Calculated properties

Within LDA, ordered Mg2SnS0.5Te2.5 in P3m1 is found to have a volume of 26.2 Å3/atom.

Within MACE-MPA-0 (machine-learned potential), Pt3SnTe8 in C2/m is found to have a volume of 27.2 Å3/atom.

AgAu3Bi4O8 in R-3m was studied in r²SCAN, where its volume equals 18.4 Å3/atom.

Au7Ir in Fm-3m was studied in SevenNet-l3i5 (machine-learned potential), where its volume equals 17.6 Å3/atom.

AlCu3Pt2TaTi in Pmm2 was studied in r²SCAN, where its volume equals 14.3 Å3/atom.

ordered Zn0.25Hg0.75S in P-43m was studied in vdW-DF, where its volume equals 26.6 Å3/atom.

Within PET-OMat-S (machine-learned potential), Hg2Se7Zn5 in R3m is found to have a volume of 25.6 Å3/atom.

NbRh2 in Fd-3m was studied in PBEsol, where its volume equals 15.2 Å3/atom.

Ta2HfS2Se4 in P3m1 was studied in rev-vdW-DF2, where its volume equals 22.6 Å3/atom.

Within WC, LiZnAs in P63mc is found to have a volume of 16.4 Å3/atom.

Within PET-OMat-S (machine-learned potential), Cu2S4SnZn in I-4 ((110) biaxial strain, ε = +2.4%) is found to have a volume of 21.0 Å3/atom. Measurements on unstrained Cu2S4SnZn (I-4) find a volume of 20.02 Å³/atom (293 K, diffraction).

Within PET-OMat-S (machine-learned potential), CsNaTeSe in P3m1 is found to have a volume of 41.7 Å3/atom.

Ba6CdIn3Zn2 in Immm was studied in PET-OMat-S (machine-learned potential), where its volume equals 37.9 Å3/atom.

Within TM, CuNiSi2Zr in I-4m2 is found to have a volume of 13.7 Å3/atom.

O3Sb2 in P63mc (4 GPa) was studied in r²SCAN, where its volume equals 13.3 Å3/atom. When O3Sb2 (Fd-3m) at ambient pressure is measured, the volume is 17.10 Å³/atom (diffraction).

C6H16O14 in P-1 was studied in rVV10, where its volume equals 7.4 Å3/atom. In the lab, it shows a volume of 7.50 Å³/atom (295 K, diffraction).